At the r²SCAN level, monoclinic DyHO₂ (No. 11) shows an atomic volume of 11.1 Å3/atom.

According to r2SCAN+rVV10, Se (P42/mnm) (remark: doubtful: the k-mesh, or the interpolation on it, may be too coarse) has an atomic volume of 26.7 Å3/atom. As measured, Se (P21/c) has a volume of 30.28 Å³/atom (diffraction).

At the PET-OMat-S (machine-learned potential) level, rhombohedral Ti₅Sc₃P₈ (No. 166) shows a formation energy of -1.25 eV/atom.

According to rVV10, gamma-glycine (C₂H₅NO₂) (at 2 GPa) (remark: doubtful) has an orientationally averaged effective hole mass (harmonic average) of 5.245 mₑ.

According to r²SCAN, CoNi3GeSi3 (R3) (+1.5% biaxial strain in the (0001) plane) has an ε⊥ (normal to the (0001) plane) of -1.432 %.

At the rVV10 level, monoclinic Sn₂H₂Cl₄ (No. 14) (at 2 GPa) shows an orientationally averaged effective hole mass (harmonic average) of 1.284 mₑ.

According to r²SCAN, tetragonal Mg₃BN₃ (magnesium boronitride) (No. 123) (-1% biaxial strain in the (001) plane) has an atomic volume of 10.4 Å3/atom. Experiment gives unstrained Mg3BN3 (P63/mmc) a volume of 12.46 Å³/atom (diffraction).

At the HSE level, monoclinic AlInCu₂O₄ (No. 10) shows a computed lowest direct band-gap energy E_dir of 2.218 eV.

At the r²SCAN level, hexagonal SnCrO₂ (No. 194) (spins up-down-up-down) shows a largest atomic spin magnetic moment of 2.756 Bohr magnetons and a relative energy (ferromagnetic start = 0) of 2.185 meV per Cr atom.

At the SCAN level, cubic CoSrNaH₆ (No. 216) shows a formation energy of -0.51 eV/atom.

At the PET-OMat-S (machine-learned potential) level, tetragonal AuRuZr₄ (No. 123) shows a lowest ω_opt(Γ) (< 0 if imaginary) of 59.81 cm^-1.

According to r²SCAN, Np (P4/nmm) (+3.6% biaxial strain in the (001) plane) (remark: without LO-TO splitting) has a highest phonon wavenumber at q = 0 (without LO–TO splitting) of 122 cm^-1.

At the SevenNet-l3i5 (machine-learned potential) level, hexagonal CoCN₂ (cobalt cyanamide) (No. 194) shows an atomic volume of 10.0 Å3/atom.

At the PET-OMat-S (machine-learned potential) level, tetragonal Ni₂PtTiGe₂ (No. 99) shows an atomic volume of 14.1 Å3/atom.

At the GGA-PBEsol level, trigonal La₂Cs₂SSe₃ (No. 156) shows an orientationally averaged effective hole mass (harmonic average) of 0.859 mₑ, a GH of 19.10 GPa, a Young's modulus E in the Hill approximation of 48.62 GPa, a stiffness matrix element C11 of 61.77 GPa and a stiffness matrix element C12 of 24.14 GPa.

According to HSE, monoclinic B₂SbAs (No. 8) (+3% uniaxial strain along [100], other dimensions held) (remark: doubtful: two programs disagree under PBEsol) has an E_strained − E_unstrained of 11.94 meV atom⁻¹.